formula & space group & case & measured & method & result \\
\hline
3R-silver aluminate & - & at 6 GPa & AgAlO2 (3-layer polytype, R-3m) at ambient pressure: a = 2.89, c = 18.27 Å (powder) & DFT-r2SCAN & lattice constant a 2.844 Å; lattice constant c 18.24 Å; density 6.505 g/cm³; mean distance to the nearest neighbour 1.946 Å; shortest distance from Al to its first shell of neighbours 1.898 Å; longest distance from Al to its first shell of neighbours 1.898 Å \\
In$_3$AlSe$_6$ & R3, rhombohedral & -0.75% biaxial strain in the (0001) plane & - & DFT-r2SCAN & lattice constant a 6.749 Å; lattice constant c 18.40 Å; density 5.801 g/cm³; mean distance to the nearest neighbour 2.605 Å; shortest distance from Al to its first shell of neighbours 2.546 Å; longest distance from Al to its first shell of neighbours 2.610 Å \\
SrIrZn$_2$ & R3m, rhombohedral & - & - & DFT-r2SCAN & lattice constant a 4.356 Å; lattice constant c 16.15 Å; density 7.705 g/cm³; mean distance to the nearest neighbour 2.666 Å; shortest distance from Sr to its first shell of neighbours 3.026 Å; longest distance from Sr to its first shell of neighbours 3.448 Å \\
Zn$_2$Hg$_2$SeTe$_3$ & P3m1, trigonal & - & - & DFT-r2SCAN & lattice constant a 4.403 Å; lattice constant c 14.55 Å; density 6.755 g/cm³; mean distance to the nearest neighbour 2.661 Å; shortest distance from Zn to its first shell of neighbours 2.648 Å; longest distance from Zn to its first shell of neighbours 2.680 Å \\
BaMgAu$_2$Zn & F222, orthorhombic & - & - & DFT-PBEsol & lattice constant a 6.125 Å; lattice constant b 6.149 Å; lattice constant c 12.27 Å; density 8.925 g/cm³; mean distance to the nearest neighbour 2.840 Å; mean distance from Mg to its 4 nearest neighbours 2.701 Å \\
HfPdCuIn & F-43m, cubic & - & - & DFT-r2SCAN & lattice constant a 6.457 Å; density 11.43 g/cm³; mean distance to the nearest neighbour 2.796 Å \\
wurtzite SiGe & P63mc & -2.4% biaxial strain in the (0001) plane & - & DFT-r2SCAN & lattice constant a 3.810 Å; lattice constant c 6.497 Å; density 4.096 g/cm³; mean distance to the nearest neighbour 2.356 Å; shortest distance from Ge to its first shell of neighbours 2.356 Å; longest distance from Ge to its first shell of neighbours 2.403 Å \\
Sc$_2$PdAg & Fm-3m, cubic & - & - & DFT-r2SCAN & lattice constant a 6.706 Å; density 6.701 g/cm³; mean distance to the nearest neighbour 2.904 Å \\
BaSnF6 & R-3m & - & - & DFT-r2SCAN & lattice constant a 7.518 Å; lattice constant c 7.418 Å; density 5.077 g/cm³; mean distance to the nearest neighbour 2.074 Å; shortest distance from Sn to its first shell of neighbours 1.972 Å; longest distance from Sn to its first shell of neighbours 1.972 Å \\
Pb3Ge5 & Amm2 & - & - & DFT-r2SCAN & lattice constant a 4.360 Å; lattice constant b 8.602 Å; lattice constant c 12.59 Å; density 6.927 g/cm³; mean distance to the nearest neighbour 2.602 Å; shortest distance from Pb to its first shell of neighbours 2.686 Å \\
Mg$_3$YPd$_4$ & P4/mmm, tetragonal & - & - & DFT-r2SCAN & lattice constant a 4.659 Å; lattice constant c 6.377 Å; density 7.046 g/cm³; mean distance to the nearest neighbour 2.795 Å \\
Mg$_2$HfO$_4$ & Fd-3m, cubic & at 16 GPa & - & DFT-r2SCAN & lattice constant a 8.349 Å; density 6.645 g/cm³; mean distance to the nearest neighbour 1.952 Å; shortest distance from O to its first shell of neighbours 1.924 Å; longest distance from O to its first shell of neighbours 2.022 Å; change in volume -7.939 % \\
Sn$_2$GeSi$_7$ & Imm2, orthorhombic & - & - & DFT-r2SCAN & lattice constant a 4.006 Å; lattice constant b 4.014 Å; lattice constant c 28.59 Å; density 3.660 g/cm³; mean distance to the nearest neighbour 2.427 Å \\
NbCuSe$_2$ & P6$_3$mc, hexagonal & - & - & DFT-r2SCAN & lattice constant a 3.553 Å; lattice constant c 13.79 Å; density 6.923 g/cm³; mean distance to the nearest neighbour 2.415 Å \\
TaIr$_5$ & Cmmm, orthorhombic & - & - & DFT-r2SCAN & lattice constant a 3.884 Å; lattice constant b 11.64 Å; lattice constant c 3.891 Å; density 21.56 g/cm³; mean distance to the nearest neighbour 2.708 Å; shortest distance from Ta to its first shell of neighbours 2.707 Å \\
Ga$_4$P$_3$Sb & I-42m, tetragonal & - & - & DFT-HSE06 & lattice constant a 5.633 Å; lattice constant c 11.23 Å; density 4.599 g/cm³; mean distance to the nearest neighbour 2.404 Å; mean distance from P to its 4 nearest neighbours 2.390 Å \\
Cd$_2$ZnS$_3$ & P3m1, trigonal & - & - & DFT-r2SCAN & lattice constant a 4.027 Å; lattice constant c 9.985 Å; density 4.575 g/cm³; mean distance to the nearest neighbour 2.436 Å \\
Sc$_2$InAlN$_4$ & R-3m, rhombohedral & -1.5% biaxial strain in the (0001) plane & - & DFT-r2SCAN & lattice constant a 3.108 Å; lattice constant c 30.76 Å; density 5.571 g/cm³; mean distance to the nearest neighbour 2.181 Å; shortest distance from N to its first shell of neighbours 2.117 Å; longest distance from N to its first shell of neighbours 2.276 Å \\
IGZO (InGaZnO$_4$) & R3m, rhombohedral & -2% biaxial strain in the (11-20) plane & InGaZnO4 (amorphous): density 5.9 g/cm³ (film, X-ray reflectivity) & DFT-r2SCAN & lattice constant a 3.289 Å; lattice constant c 25.29 Å; density 6.468 g/cm³; mean distance to the nearest neighbour 1.966 Å; shortest distance from In to its first shell of neighbours 2.157 Å; longest distance from In to its first shell of neighbours 2.200 Å \\
ZrTi$_3$Si$_4$ & Pm, monoclinic & - & - & DFT-r2SCAN & lattice constant a 5.083 Å; lattice constant b 3.676 Å; lattice constant c 6.648 Å; density 4.642 g/cm³; mean distance to the nearest neighbour 2.506 Å; β of the conventional cell 90.65 ° \\
Cd$_3$Hg$_2$Zn$_3$S$_8$ & P3m1, trigonal & - & - & DFT-HSE06 & lattice constant a 4.036 Å; lattice constant c 26.63 Å; density 5.264 g/cm³; mean distance to the nearest neighbour 2.446 Å; shortest distance from Cd to its first shell of neighbours 2.514 Å; longest distance from Cd to its first shell of neighbours 2.542 Å \\
FeNi$_5$ & P2/m, monoclinic & - & - & DFT-r2SCAN & lattice constant a 3.501 Å; lattice constant b 3.514 Å; lattice constant c 5.513 Å; density 9.016 g/cm³; mean distance to the nearest neighbour 2.457 Å; mean distance from Fe to its 12 nearest neighbours 2.473 Å \\
YHOSe & P21/m & - & - & DFT-r2SCAN & lattice constant a 5.706 Å; lattice constant b 4.007 Å; lattice constant c 6.441 Å; density 4.575 g/cm³; mean distance to the nearest neighbour 1.771 Å; β of the conventional cell 114.3 ° \\
FrNaSe & P4/nmm & - & - & DFT-r2SCAN & lattice constant a 5.029 Å; lattice constant c 8.286 Å; density 5.151 g/cm³; mean distance to the nearest neighbour 3.239 Å; mean distance from Se to its 4 nearest neighbours 2.960 Å \\
spinel nickel germanate & - & - & a = 8.221 Å (spinel) & DFT-HSE06 & lattice constant a 8.230 Å; density 6.054 g/cm³; mean distance to the nearest neighbour 1.857 Å; shortest distance from Ni to its first shell of neighbours 2.061 Å; longest distance from Ni to its first shell of neighbours 2.061 Å \\
WIr & P4/mmm, tetragonal & - & - & DFT-r2SCAN & lattice constant a 2.766 Å; lattice constant c 3.911 Å; density 20.87 g/cm³; mean distance to the nearest neighbour 2.766 Å \\
InSnSb & P6$_3$mc, hexagonal & +1.2% uniaxial strain along [0001] & - & DFT-r2SCAN & lattice constant a 4.295 Å; lattice constant c 11.31 Å; density 6.531 g/cm³; mean distance to the nearest neighbour 3.042 Å; shortest distance from In to its first shell of neighbours 3.136 Å; longest distance from In to its first shell of neighbours 3.220 Å \\
chalcopyrite zinc germanium nitride & - & +1% biaxial strain in the (001) plane & - & DFT-r2SCAN & lattice constant a 4.603 Å; lattice constant c 8.656 Å; density 6.013 g/cm³; mean distance to the nearest neighbour 1.914 Å; shortest distance from N to its first shell of neighbours 1.869 Å; longest distance from N to its first shell of neighbours 2.047 Å \\
ScIn$_2$AlN$_4$ & C2/m, monoclinic & - & - & DFT-r2SCAN & lattice constant a 10.51 Å; lattice constant b 3.175 Å; lattice constant c 5.505 Å; density 6.567 g/cm³; mean distance to the nearest neighbour 2.178 Å; β of the conventional cell 100.1 ° \\
Pb$_3$ZnSTe$_3$ & Amm2, orthorhombic & - & - & DFT-r2SCAN & lattice constant a 4.433 Å; lattice constant b 11.87 Å; lattice constant c 9.891 Å; density 7.032 g/cm³; mean distance to the nearest neighbour 2.750 Å \\
Pd$_2$Au & I4/mmm, tetragonal & - & - & DFT-r2SCAN & lattice constant a 2.802 Å; lattice constant c 12.04 Å; density 14.40 g/cm³; mean distance to the nearest neighbour 2.780 Å; shortest distance from Au to another atom 2.802 Å \\
GeSi3 & Pmmn & - & - & DFT-r2SCAN & lattice constant a 3.888 Å; lattice constant b 7.775 Å; lattice constant c 5.485 Å; density 3.142 g/cm³; mean distance to the nearest neighbour 2.363 Å \\